Calculated properties

With GFN1-xTB (tight binding), we obtain for carborundum (SiC) in R-3m a volume of 12 Å³/atom. As measured, SiC (27-layer polytype, R3m) has a volume of 10.34 Å³/atom (diffraction). Calculations on bcc elemental chromium (pressurized to 3 GPa) with CHGNet 0.3.0 (machine-learned potential) yield a volume of 12 Å³/atom. In the lab, Cr (Im-3m) at ambient pressure shows a volume of 11.99 Å³/atom (diffraction). With r²SCAN+rVV10, we obtain for demicheleite-(I) (BiSI) in Pnma (-4.5% uniaxial strain along [100]) a volume of 30 Å³/atom. In the lab, unstrained BiSI (Pnma) shows a volume of 29.62 Å³/atom (diffraction). With MACE-MPA-0 (machine-learned potential), we obtain for Bi1 Fe1 O6 Pb1 Sr1 in F-43m (pressurized to 4 GPa) a volume of 14 Å³/atom. With SevenNet-0 (machine-learned potential), we obtain for GST225 (Ge2Sb2Te5) in Cm a volume of 33 Å³/atom. Calculations on Al3 As1 N1 P1 in P3m1 (uniaxially strained by -0.75% along [0001]) with PBE yield a volume of 18 Å³/atom. With PBEsol, we obtain for tungstic oxide (WO3) in Pbcm a volume of 14 Å³/atom. Experimentally, WO3 (P21/c) has a volume of 13.24 Å³/atom (diffraction). With r²SCAN, we obtain for Au1 In2 Sb3 in P-3m1 a volume of 27 Å³/atom. With PBE, we obtain for Nb4Ni2B in Fd-3m a volume of 15 Å³/atom. With CHGNet 0.3.0 (machine-learned potential), we obtain for F3 Fe2 O1 in Amm2 a volume of 12 Å³/atom. With SevenNet-l3i5 (machine-learned potential), we obtain for GaAlP2 in Cm (+2.4% uniaxial strain along [010]) a volume of 21 Å³/atom. Calculations on Co1 Se4 V2 in C2/m with LDA yield a volume of 16 Å³/atom. Calculations on double perovskite barium yttrium ruthenium oxide with SevenNet-0 (machine-learned potential) yield a volume of 15 Å³/atom. In experiments on it, the volume is 14.50 Å³/atom (diffraction). With PBEsol, we obtain for In4Ga2PAs5 in C2 (+1.5% biaxial strain in the (001) plane) a volume of 26 Å³/atom. Calculations on Al1 B1 In2 N4 in Cm with PBE yield a volume of 12 Å³/atom. Calculations on hexagonal tungsten monocarbide with PBE yield a volume of 11 Å³/atom. In experiments on it, the volume is 10.32 Å³/atom (diffraction). Calculations on Ba1 Hf1 O6 Sr1 Zr1 in F-43m ((001) plane strained biaxially by -2%) with SevenNet-l3i5 (machine-learned potential) yield a volume of 14 Å³/atom. Calculations on L11 NiCu (uniaxially strained by -0.8% along [1-100]) with LDA yield a volume of 10 Å³/atom. Calculations on Ag2 Cu3 Se4 in P-43m ((001) plane strained biaxially by -0.8%) with SevenNet-l3i5 (machine-learned potential) yield a volume of 22 Å³/atom. With PBE, we obtain for ordered Hf0.5Zr0.5Se2 in Pc ((010) plane strained biaxially by +2%) a volume of 24 Å³/atom. With PET-OMat-S (machine-learned potential), we obtain for C5SnN8 in I-4 a volume of 9 Å³/atom. Calculations on B1 P2 Sb1 in P3m1 with PBE yield a volume of 20 Å³/atom. Calculations on Al2PAs in R3m (-1.2% biaxial strain in the (11-20) plane) with PBE+D4 yield a volume of 21 Å³/atom. With PBEsol, we obtain for As1 Cd2 Cl1 in R3m ((0001) plane strained biaxially by +0.8%) a volume of 29 Å³/atom.